Computed values

compound & symmetry & case & method & remark & result & experimental value \\
\hline
GaIrLaN & P4/nmm, #129 & - & PET-OMAD-S (machine-learned potential) & without LO-TO splitting & top zone-centre optical mode 634 1/cm & - \\
ordered Si0.5Sn0.5 & R3m, #160 & - & PET-OMAD-S (machine-learned potential) & - & mean atomic volume 27 Å³/atom & - \\
MoAs & P-6m2, #187 & -1% [0001] uniaxial strain & HSE06 & - & computed E_g 0.0 eV & - \\
3R-WS2 & R3m, #160 & - & vdW-DF-cx & - & mean atomic volume 18 Å³/atom & volume 17.74 Å³/atom (diffraction) \\
BaMgSeS & Pmm2 & - & vdW-DF3-opt1 & - & E_f -1.8 eV/atom & - \\
CsK3H4S4 & R3m & - & r²SCAN & - & E_f -0.9 eV/atom & - \\
ZrLi2RbCsSe4 & P2, #3 & - & GGA-PBEsol & - & frequency of the lowest Γ-point optical mode (negative values denote imaginary frequencies) 24.91 1/cm; mean electronic dielectric constant ε_∞ 4.255; mean long-wavelength refractive index 2.063 & - \\
Cu2SiO3 & Cmc2_1, #36 & (100)-plane biaxial strain: -1.6% & PET-MAD-S 1.6+D3(BJ) (machine-learned potential) & without LO-TO splitting & top zone-centre optical mode 1142 1/cm & - \\